Computed values

formula & symmetry & case & theory & remark & ionization energy [eV] & experiment \\
\hline
ScZnInO4 & R3m & (11-20) surface, 3.4 Å film & GGA-PBE & - & 5.7 & - \\
ordered Al₀.₂₅Ga₀.₇₅N & Cm & (010) face, 7.9 Å film & GGA-PBE & - & 5.8 & - \\
Pt₃SSe₅ & Cm & two-dimensional structure, 2 layers & r²SCAN+rVV10 & doubtful & 5.0 & - \\
LiI & Fm-3m & (001) surface, 5.9 Å film & RPBE & - & 6.0 & LiI (Fm-3m): ionisation energy = 7.3 eV (photoemission threshold) \\
MgO & Fm-3m & (110) surface, 4.5 Å film & HSEsol & - & 5.5 & MgO (Fm-3m): ionisation energy = 9.1 eV (UPS) \\
CrAlO₂Cl₂ & Pmm2 & two-dimensional structure, 1 layer & r²SCAN & doubtful & 6.6 & - \\
AuLiTe₄ & P2/c & (010) face, 13.1 Å film & GGA-PBE & - & 4.2 & - \\
MgSiO₃ & C2/m & (100) face, 12.6 Å film & PBE+D3(BJ) & - & 7.7 & - \\
wurtzite BP & - & (101̄0) face, 11.1 Å film & HSEsol & - & 5.5 & - \\
Mg2H2O3 & P-3m1 & sheet, 1 layer & PBE+D3(BJ) & - & 3.8 & - \\
M-YNbO₄ & - & (010) face, 16.6 Å film & GGA-PBE & - & 7.1 & - \\
chalcopyrite CuInSe₂ & I4̄2d & (110) face, 6.2 Å film & PBE+D4 & - & 5.1 & CuInSe2 (I-42d): ionisation energy = 5.65 eV (single crystal, (011) face, photoelectron spectroscopy) \\
AsSbSTe₂ & R3m & two-dimensional structure, 2 layers & DFT-LDA & doubtful & 5.0 & - \\
corundum-type Ga₂O₃ & - & (0001) face, 6.7 Å film & r²SCAN & - & 7.3 & - \\
SiO2 & - & (001) film, about 9 Å thick, with S for the outermost O & PBE0@PBE & - & 8.3 & - \\
GeSi2N4 & P21/m & (010) surface, 7.4 Å film & HSE & - & 6.7 & - \\
In₃As₂Sb & I4̄m2 & (100) face, 6.6 Å film & SCAN & - & 4.8 & - \\
Si2CN4 & Aea2 & (100) surface, 13.8 Å film & GGA-PBE & - & 6.6 & - \\
MgAl₂H₈ & P3̄m1 & two-dimensional structure, 3 layers & DFT-LDA & - & 7.7 & - \\
CdF₂ & - & (111)-oriented slab, about 10 Å thick & GGA-PBEsol & - & 8.3 & - \\
InSe & R3m & two-dimensional structure, 1 layer & PBE+D3 & - & 6.0 & - \\
HfSn₂SSe₅ & Cm & two-dimensional structure, 2 layers & PBE+D3(BJ) & doubtful & 5.9 & - \\
TlIn2P3 & P3m1 & (11-20) surface, 4.2 Å film & GGA-PBE & - & 5.2 & - \\
AlNO₄ & P2₁ & (100) face, 11.6 Å film & HSE & - & 8.7 & - \\